Compound  Space group  System  Functional  Remark  Result  experiment
Co2Al5  P63/mmc  -  RPBE  -  spin moment at the Co site 0.00 Bohr magnetons  -
B33 NiZr  Cmcm  -  r²SCAN-L  -  V/N 16.7 A^3/atom  volume = 16.65 Å³/atom (diffraction)
monoclinic cadmium metasilicate  -  -  BEEF-vdW  -  V/N 13.3 A^3/atom  volume = 12.62 Å³/atom (293 K, diffraction)
monoclinic Mo4Y2O15  P21/c  -  vdW-DF3-opt2  -  V/N 15.8 A^3/atom  volume = 15.79 Å³/atom (293 K, diffraction)
cubic mercury chromium selenide  Fd-3m  -  DFT (LDA)  -  net magnetization 0.85 μ_B/atom  saturation moment per atom = 0.806 μB (spinel)
L21 GaTiNi2  -  -  r²SCAN+rVV10  -  length of lattice vector a 5.815 angstrom  a = 5.88 Å (diffraction)
monoclinic GdCd4O10B3  Cm  -  revPBE  in its own antiferromagnetic order  net magnetization 0.00 μ_B/atom  -
tetragonal Ti2Sm2O5S2  I4/mmm  -  BEEF-vdW  -  length of lattice vector a 3.839 angstrom; cell length c 23.416 angstrom  a = 3.819, c = 22.964 Å (diffraction)
calcite-type iron(III) borate  -  -  AM05  -  V/N 8.8 A^3/atom  volume = 8.95 Å³/atom (diffraction)
FeGe2  I4/mcm  -  DFT-PBEsol  -  V/N 13.7 A^3/atom  -
geversite (platinum diantimonide)  -  -  r²SCAN0  -  calculated energy gap 0.74 eV  band gap = 0.11 eV (pyrite)
cubic diberyllium carbide  Fm-3m  -  DFT-PBE  -  length of lattice vector a 4.334 angstrom  a = 4.34 Å (CaF2 type)
δ-dierbium trisulfide  P21/m  -  r²SCAN+D4  -  length of lattice vector a 10.051 angstrom; lattice constant b 3.962 angstrom; cell length c 17.427 angstrom; crystallographic angle β 98.64 °  -
tetragonal CdTl4I6  P4/mnc  structure from r2SCAN with the rVV10 vdW correction  G₀W₀@r²SCAN, plus r²SCAN's shift by spin-orbit coupling  -  calculated energy gap 2.91 eV  band gap = 2.8 eV
chalcopyrite zinc tin diarsenide  I-42d  -  SCAN  -  longitudinal sound speed cl 4.46 km s⁻¹; transverse elastic wave velocity 2.54 km s⁻¹; Debye temperature θD 284 K  transverse speed of sound = 2.49 km/s, Debye temperature = 271 K (chalcopyrite, calorimetric, 0 K value, low-temperature specific heat)
half-Heusler NiDySb  -  -  HSE06, corrected for spin-orbit coupling  4f levels left out  calculated energy gap 0.44 eV  band gap = 0.13 eV (quoted experiment)